DFT results

Formula  Space group  System  Functional  Remark  Result  experiment
tetragonal YAg₂  #139  -  r2SCAN  -  cohesive energy 3.61 eV per atom  -
trigonal Ba₃Bi₂TeO₉  #165  -  optB88-vdW  -  cell volume per atom 17 Å³ per atom  volume = 16.41 Å³/atom (diffraction)
cubic BaF₂  -  r2SCAN-optimized structure  AFQMC, under hydrostatic pressure  in a supercell of 6 atoms, carried to the infinite crystal by the RPA  compression modulus 60 GPa  bulk modulus = 58.1 GPa (298 K, ultrasonic pulse superposition)
tetragonal V₅Si₃  #140  -  OFR2  -  E_f -0.6 eV per atom  formation enthalpy = -395 kJ/mol
monazite LaPO₄  -  r2SCAN-optimized structure  an optimally tuned hybrid with spin-orbit coupling  -  calculated direct gap E_g^dir 9.12 eV  band gap = 8.7 eV
Bi2Ge3O9  P63/m  -  r2SCAN  -  cell parameter a 7.001 angstrom; cell length c 9.904 angstrom  a = 7.006, c = 9.786 Å (diffraction)
orthorhombic K₂PdSe₁₀  #55  -  LAK  -  cell volume per atom 32 Å³ per atom  -
monoclinic KSi₂P₃  #15  -  rVV10  -  cell parameter a 10.250 angstrom; lattice constant b 10.249 angstrom; cell length c 21.084 angstrom; angle between the a and c axes 96.98 °  -
tetragonal Tl₄PbTe₃  #140  -  r2SCAN+rVV10  -  cell parameter a 8.870 angstrom; cell length c 13.137 angstrom  a = 8.849, c = 13.059 Å (diffraction)
jacobsite (MnFe₂O₄)  -  -  r2SCAN  -  G (polycrystalline average) 62.6 GPa; isotropic Young's modulus 167 GPa; polycrystalline Poisson's ratio ν 0.337; second-order elastic constant C11 227 GPa; second-order elastic constant C33 227 GPa; second-order elastic constant C44 82.7 GPa  -
RbCaF3  Pm-3m  -  r2SCAN  -  cell volume per atom 18 Å³ per atom  volume = 17.56 Å³/atom (diffraction)
tetragonal YVO₄  #141  -  r2SCAN+D4  -  E_f -3.3 eV per atom  -
B2 TiNi  #221  -  revPBE+D3  -  cell volume per atom 13 Å³ per atom  TiNi (P21/m): volume = 13.68 Å³/atom (diffraction)
hexagonal Mn₃Sn  #194  -  BLYP  -  magnetization M 0.5 μ_B/atom  -
orthorhombic Cs₂Ba₃(P₂O₇)₂  #19  r2SCAN-optimized structure  LC-ωPBE  -  calculated direct gap E_g^dir 12.14 eV  -
monoclinic Pb₂Nb₂O₃(SeO₃)₄  #15  r2SCAN-optimized structure  GLLB-SC  -  calculated bandgap energy 4.4 eV  Pb2Nb2O3(SeO3)4 (monoclinic): band gap = 3.15 eV
Nb3Ir  Pm-3n  -  HSEsol  -  Debye temperature θ_D 427 K  Debye temperature = 409 K (A15)
orthorhombic Fe₂SiO₄  #62  -  PBE0  in its own antiferromagnetic order  magnetization M 0.0 μ_B/atom  -
rhombohedral Na₂SrGeS₄  #161  -  PBE+D3  -  calculated bandgap energy 2.6 eV  band gap = 3.8 eV (powder, optical absorption edge)
tetragonal CaWO₄  #88  -  r2SCAN+rVV10  -  second-order elastic constant C33 142 GPa; second-order elastic constant C44 35.7 GPa; second-order elastic constant C66 43.4 GPa  C33 = 128 GPa (single crystal, 293 K), C44 = 34 GPa (single crystal, 293 K), C66 = 44.9 GPa (single crystal, 293 K)
rhombohedral Ce₁₅B₈N₂₅  #167  -  HSE06+D3  -  calculated bandgap energy 0.5 eV  -
cubic LuPd₃  #221  -  HSEsol  -  cell volume per atom 16 Å³ per atom  volume = 16.35 Å³/atom (diffraction)
hexagonal Ce₇Ni₃  #186  -  vdW-DF3-opt2  -  E_f -0.2 eV per atom  -
NaMgF3  Pnma  -  BEEF-vdW  -  cell volume per atom 12 Å³ per atom  volume = 11.25 Å³/atom (250 K, diffraction)